Simulation summary

formula & space group & system & theory & remark & result & experiment \\
\hline
SSeTe2Zn4 & No. 156 & - & DFT (PBEsol) & - & hole mass (harmonic mean over directions) 0.221 m_e; shear modulus (Hill average) 26.22 GPa; Young's modulus (Hill average) 68.37 GPa; elastic constant C11 94.30 GPa; elastic constant C12 41.85 GPa & - \\
Hf3N2Zr & No. 38 & - & mBEEF & - & formation energy -1.30 eV per atom & - \\
AgCu2Mo & No. 123 & - & DFT (PBEsol) & - & elastic Debye temperature 340.5 K & - \\
Y6C3Se2S & C2/m & +1% biaxial strain in the (001) plane & r2SCAN+D3(BJ)-ATM & - & volume 19.9 Å³ per atom & - \\
GeSiW2 & No. 47 & - & HSE06 hybrid DFT & - & density of states within about 0.2 eV of the Fermi level 0.564 states/eV per atom; mean Fermi velocity 7.033 10⁵ m/s; shear modulus (Hill average) 77.61 GPa; Young's modulus (Hill average) 208.9 GPa; Poisson's ratio (Hill average) 0.346; longitudinal speed of sound in a polycrystal 5.022 km/s & - \\
TaTi2N3 & P31m & - & PET-OMAD-S (machine-learned potential) & - & shear modulus (Hill average) 62.20 GPa; Young's modulus (Hill average) 170.2 GPa; elastic constant C11 298.9 GPa; elastic constant C12 165.8 GPa; elastic constant C13 165.7 GPa; elastic constant C33 351.3 GPa & - \\
Ba2BiO6Sb & No. 12 & - & HSE06 hybrid DFT & - & lattice constant a 10.44 Å; lattice constant b 6.030 Å; lattice constant c 6.078 Å; density 7.458 g/cm³; mean distance to the nearest neighbour 2.173 Å; β of the conventional cell 125.3 ° & - \\
GaInNa2Se4 & No. 82 & 1.5 GPa & HSE06 hybrid DFT & - & lowest optical phonon at the zone centre (negative if imaginary) 52.84 cm⁻¹ & - \\
CoIn4 & No. 139 & - & AM05 & doubtful: it includes the strain energy of another functional's geometry & formation energy 0.11 eV per atom & - \\
CN3V4 & No. 25 & - & r2SCAN meta-GGA & - & electron-phonon coupling constant λ 0.347; electrons' mean free path at 300 K 4.118 nm & - \\
CuNb5 & No. 65 & - & DFT (PBEsol) & - & bulk modulus 180 GPa & - \\
Ba3LaO4 & No. 12 & (001) in-plane biaxial strain of -3% & DFT-LDA & - & calculated band gap 0.00 eV & - \\
AgCo2Ti3 & No. 123 & - & DFT-LDA & - & calculated band gap 0.00 eV & - \\
INTh & No. 129 & - & HSE06+D3(BJ) & without LO-TO splitting & highest zone-center phonon 584 cm⁻¹ & - \\
chalcopyrite ZnSnP2 & I-42d & +1.5% uniaxial strain along [110] & PET-OMat-S (machine-learned potential) & - & volume 23.4 Å³ per atom & - \\
9R-BaO3Ru & - & under uniaxial strain of -3.6% in the [11-20] direction & DFT (PBEsol) & without LO-TO splitting & highest zone-center phonon 709 cm⁻¹ & unstrained BaO3Ru (9-layer polytype, R-3m): highest zone-centre phonon 625 cm⁻¹ (single crystal, 300 K, Raman scattering) \\
PdAuIn2 & P-3m1 & -1.5% biaxial strain in the (0001) plane & r2SCAN meta-GGA & - & volume 20.9 Å³ per atom & - \\
Ag2HgGeSSe3 & Cm & +1% biaxial strain in the (001) plane & HSE12s & - & calculated band gap 0.83 eV & - \\
AlGa2N3 & No. 157 & - & r2SCAN meta-GGA & without LO-TO splitting & highest zone-center phonon 714 cm⁻¹ & - \\
NaCaAlH6 & F-43m & - & r2SCAN meta-GGA & - & lowest optical phonon at the zone centre (negative if imaginary) -335.9 cm⁻¹; mean electronic relative permittivity 3.806; long-wavelength refractive index (mean over directions) 1.951; birefringence (extraordinary less ordinary index) 0.000 & - \\
Al8CaCdO14 & No. 5 & - & DFT (PBEsol) & - & calculated band gap 3.48 eV & - \\
BiIn2Sb & No. 122 & - & r2SCAN meta-GGA & - & volume 36.8 Å³ per atom & - \\
D022 InPd3 & - & (110) in-plane biaxial strain of +2%, no out-of-plane cell relaxation & PET-OMAD-S (machine-learned potential) & without LO-TO splitting & highest zone-center phonon 181 cm⁻¹ & - \\
CrB-type BV & - & - & HSE06 hybrid DFT & without LO-TO splitting & highest zone-center phonon 790 cm⁻¹ & - \\
Br2Cl2CsInRb2 & No. 10 & - & DSH & - & calculated band gap 5.74 eV & - \\
KLi2PS4 & No. 121 & lattice parameters set to KLi2AsS4 values & SevenNet-0 (machine-learned potential) & - & lowest optical phonon at the zone centre (negative if imaginary) 75.17 cm⁻¹ & - \\
Nb2Ru & No. 69 & - & HSE06 hybrid DFT & - & density of states within about 0.4 eV of the Fermi level 0.613 states/eV per atom & - \\
K2Li2ZrSe4 & C2/m & - & r2SCAN meta-GGA & doubtful & mean electronic relative permittivity 5.561; long-wavelength refractive index (mean over directions) 2.358 & - \\
AgAlS4Sn & No. 82 & - & HSE06 hybrid DFT & - & calculated band gap 2.75 eV & - \\
AuNi5 & No. 123 & - & PBEsol+SOC & - & magnetic moment 0.48 μB per atom & - \\
AgSTl & No. 129 & - & rev-vdW-DF2 & - & electron effective mass 0.16 electron masses & - \\
PtRh5 & No. 65 & - & r2SCAN meta-GGA & - & lowest optical phonon at the zone centre (negative if imaginary) 132.6 cm⁻¹ & - \\